DFT results

When hexagonal CrISb in P-6m2 is calculated with r2SCAN, the mean density of states in a window of roughly ±0.2 eV centred on EF is 0.754 states/eV per atom, the spin polarization near EF is 73.71 % and the maximum atom-resolved spin moment is 3.926 μB.
When rhombohedral MnNi in R-3m is calculated with LDA, the V/N is 10.0 Å^3/atom. As measured, MnNi (P4/mmm) has a volume of 11.89 Å³/atom (diffraction).
We ran PET-OMAD-S (machine-learned potential) on monoclinic Al3As2Sb in Cm and found that its lowest q = 0 optical phonon frequency ν_opt (minus sign if imaginary) is 47.28 cm^-1.
We ran optB88-vdW on LiAu2 in P-3m1 and found that its lowest q = 0 optical phonon frequency ν_opt (minus sign if imaginary) is 32.80 cm^-1.
When O3-type CrNaS2 is calculated with PBEsol, the V/N is 17.4 Å^3/atom. Measurements on it find a volume of 17.67 Å³/atom (4 K, diffraction).
We ran PET-MAD-S 1.6+D3(BJ) (machine-learned potential) on orthorhombic F4GeMoP2 in Amm2 and found that its lowest q = 0 optical phonon frequency ν_opt (minus sign if imaginary) is -88.12 cm^-1.
When tetragonal ordered Mg0.5Zn0.5Cl2 in P-4m2 (-2% uniaxial deformation along [110]) is calculated with r2SCAN+D3(BJ), the E(ε) − E(0) is 0.421 meV per atom and the uniaxial stress (+ tensile, − compressive) is -0.248 GPa.
When TaGe in Fm-3m (on the lattice of HfGe) is calculated with r2SCAN, the mean density of states in a window of roughly ±0.2 eV centred on EF is 0.651 states/eV per atom.
When tetragonal Fe6MnPt in P4/mmm is calculated with PBEsol (remark: doubtful), the mean density of states in a window of roughly ±0.2 eV centred on EF is 1.169 states/eV per atom, the spin polarization near EF is -8.17 % and the maximum atom-resolved spin moment is 2.176 μB.
When monoclinic In3Li5O4 in C2/m is calculated with SevenNet-0 (machine-learned potential), the bulk modulus B is 44 GPa.
When monoclinic Ge7Si6Sn in C2 (under biaxial strain of -1% in the (100) plane) is calculated with PET-OMAD-S (machine-learned potential), the V/N is 21.8 Å^3/atom.
We ran r2SCAN on rock-salt MgSe in Fm-3m (+1.5% uniaxial strain along [110]) and found that its V/N is 20.7 Å^3/atom.
We ran LDA (VWN) on rhombohedral ordered Mg0.5Zn0.5O in R-3m and found that its theoretical Eg^dir is 2.946 eV. Experimentally, Mg0.5Zn0.5O (alloy, P63mc) has a band gap of 4.5 eV (film).
When orthorhombic Ga2In2SeTe3 in Fmm2 (under an applied pressure of 4.5 GPa) is calculated with PBE, the V/N is 26.1 Å^3/atom.
When K3TaO8 in I-42m (+0.75% biaxial strain in the (001) plane) is calculated with LDA, the hole effective mass (harmonic mean over directions) is 3.607 m_0.
We ran SevenNet-0 (machine-learned potential) on tetragonal GeS2Sc2Te2 in I-4m2 and found that its lowest q = 0 optical phonon frequency ν_opt (minus sign if imaginary) is -166.2 cm^-1.
We ran LDA on Heusler Co2GeMn and found that its V/N is 11.0 Å^3/atom.
When orthorhombic MoN3Ti2 in Immm is calculated with MACE-MPA-0 (machine-learned potential), the G_VRH is 112.4 GPa, the E_VRH is 298.7 GPa, the VRH Poisson's ratio is 0.329, the polycrystalline longitudinal sound velocity is 8.130 km/s, the transverse elastic wave velocity in the polycrystal is 4.103 km/s and the Debye characteristic temperature from elastic data is 642.5 K.
We ran GFN1-xTB (tight binding) on Ga4P2AsSb in Cm and found that its Debye characteristic temperature from elastic data is 298.8 K.
When alpha-cristobalite O2Si in P43212 is calculated with LDA, the hole effective mass (harmonic mean over directions) is 1.918 m_0.
When Pb5CdSe6 in C2/m is calculated with GFN1-xTB (tight binding), the G_VRH is 28.41 GPa, the E_VRH is 70.55 GPa, the VRH Poisson's ratio is 0.242, the polycrystalline longitudinal sound velocity is 3.116 km/s, the transverse elastic wave velocity in the polycrystal is 1.818 km/s and the Debye characteristic temperature from elastic data is 202.3 K.
When InP (under biaxial strain of -2% in the (001) plane) is calculated with HSE06, the theoretical Eg^dir is 1.367 eV. In the lab, unstrained InP (zincblende, F-43m) shows a band gap of 1.42 eV.
When tetragonal CuO2Zn in P4/nmm is calculated with PBEsol, the E_form is -0.77 eV/atom.
We ran LDA on rhombohedral AlAu6GaH12 in R-3m (under an applied pressure of 3 GPa) and found that its theoretical E_gap is 0.00 eV.